DFT results

ice VIII (H2O) (space group I4_1/amd, No. 141), ε_biax = -0.5% in the (001) plane by CHGNet 0.3.0+D3(BJ) (machine-learned potential) -> volume 6.2 Å3/atom; vs observed: unstrained H2O (I41/amd): volume = 6.20 Å³/atom (diffraction)
Ca-Zn compound CaZn2 (space group P6/mmm, No. 191), ε_biax = +1% in the (0001) plane by r²SCAN -> volume 21.5 Å3/atom
Ag (space group Im-3m, No. 229) by PET-OMat-S (machine-learned potential) -> volume 17.9 Å3/atom; vs observed: Ag (Fm-3m): volume = 17.05 Å³/atom (293 K, diffraction)
MoS2Se2W (space group Pm, No. 6) by PBE+D3(BJ) -> volume 18.6 Å3/atom
tantalum niobium carbide (TaNb2C3) (space group R32, No. 155) by revPBE -> volume 11.7 Å3/atom
HfPtS2Se2 (space group P3m1, No. 156) by r2SCAN+D3(BJ) -> volume 22.3 Å3/atom
sodium zinc fluoride (NaZnF3) (space group Pnma, No. 62), ε_biax = -3% in the (001) plane by CHGNet 0.3.0 (machine-learned potential) -> volume 11.9 Å3/atom; vs observed: unstrained NaZnF3 (Pnma): volume = 11.72 Å³/atom (293 K, diffraction)
β-quartz O2Si, ε_biax = +0.8% in the (10-10) plane by MACE-MPA-0 (machine-learned potential) -> volume 14.1 Å3/atom; vs observed: unstrained O2Si (P6222): volume = 13.23 Å³/atom (diffraction)
Cs4CaPb3Br12 (space group Im-3m) by GGA-PBEsol -> volume 39.5 Å3/atom
ScInGa2O6 (space group P3m1), at 4 GPa by GGA-PBE -> volume 11.8 Å3/atom
Co3F8Li4O (space group Cm, No. 8) by SevenNet-0 (machine-learned potential) -> volume 10.0 Å3/atom
Fe6Se5Te (space group R32, No. 155) by GGA-PBE -> volume 17.7 Å3/atom